Calculated properties

Q: What does r2SCAN0 give for danburite (CaSi$_2$B$_2$O$_8$) (remark: of the electrons alone, at long wavelengths)?
A: The optical index n is 1.60 and the birefringence is 0.00507.
In experiments on it, the refractive index is 1.633 (danburite, at 589 nm) and the size of the birefringence is 0.006 (danburite, single crystal, at 589 nm, approximate, yellow natural gem).

Task: estimate the B3LYP result for K$_2$Ce(PO$_4$)$_2$ (I4$_1$/amd).
Answer: enthalpy of formation -2.75 eV atom⁻¹

Q: What does optB86b-vdW give for α-Dy$_2$S$_3$?
A: The cell volume per atom is 21.1 Å³/atom.
Experimentally, Dy2S3 (Pnma) has a volume of 21.40 Å³/atom (diffraction).

Q: What does rVV10 give for Ca$_{12}$Al$_{14}$O$_{33}$ (I$\bar{4}$)?
A: The cell volume per atom is 14.9 Å³/atom.

Task: estimate the r2SCAN+D3 result for orthorhombic CaH$_2$.
Answer: cell volume per atom 11.5 Å³/atom
Experimentally, it has a volume of 12.23 Å³/atom (293 K, diffraction).

Q: What does DFT (PBEsol) give for NbSbO$_4$ (Pna2$_1$)?
A: The cell volume per atom is 13.4 Å³/atom.
Experimentally, NbSbO4 (Pna21) has a volume of 13.47 Å³/atom (diffraction).

Q: What does vdW-DF2 give for matlockite-type PbBrF?
A: The cell length a is 4.300 angstrom and the lattice parameter c is 8.031 angstrom.
In the lab, it shows a = 4.18, c = 7.59 Å (PbFCl type).

Q: What does vdW-DF3-opt2 give for BaSO4 (Pnma)?
A: The enthalpy of formation is -2.40 eV atom⁻¹.
Measurements on it find a formation enthalpy of -1473.2 kJ/mol (298 K).

Task: estimate the optB86b-vdW result for NaInTe2 (I4/mcm).
Answer: calculated electronic band gap 0.50 eV

Task: estimate the DFT (r2SCAN) result for PrAlO3 (R-3c).
Answer: cell length a 5.348 angstrom and lattice parameter c 12.984 angstrom
When PrAlO3 (R-3c) is measured, a = 5.334, c = 12.97 Å.

Q: What does r2SCAN+D4 give for Ru2VGe (Fm-3m)?
A: The cell volume per atom is 13.3 Å³/atom.

Q: What does RPBE give for cubic EuTiO$_3$?
A: The spin magnetic moment μ$_S$ on the europium atom is 6.66 μB.

Task: estimate the HSE06+D3 result for olivine-type Cd2GeO4 (Pnma).
Answer: cell length a 11.095 angstrom, unit cell dimension b 6.552 angstrom and lattice parameter c 5.188 angstrom
Measurements on it find a = 11.12, b = 6.57, c = 5.19 Å (diffraction, on the paper's own axes).

Task: estimate the DFT (LDA) result for FeB-type YNi.
Answer: cell length a 6.906 angstrom, unit cell dimension b 4.080 angstrom and lattice parameter c 5.284 angstrom
In the lab, it shows a = 7.12 Å (single crystal, single-crystal rotation and Weissenberg X-ray photographs, on the paper's own axes).

Q: What does revPBE+D3 give for Ti$_3$GeC$_2$ (P6$_3$/mmc) (remark: without LO-TO splitting)?
A: The top zone-centre optical mode is 699 1/cm.
As measured, it has a highest zone-centre phonon of 664 cm⁻¹ (highest Raman-active mode, A1g, Raman spectroscopy).

Task: estimate the r2SCAN+D4 result for CsCl-type LuPd.
Answer: cell length a 3.408 angstrom
Experiment gives it a = 3.422 Å (diffraction).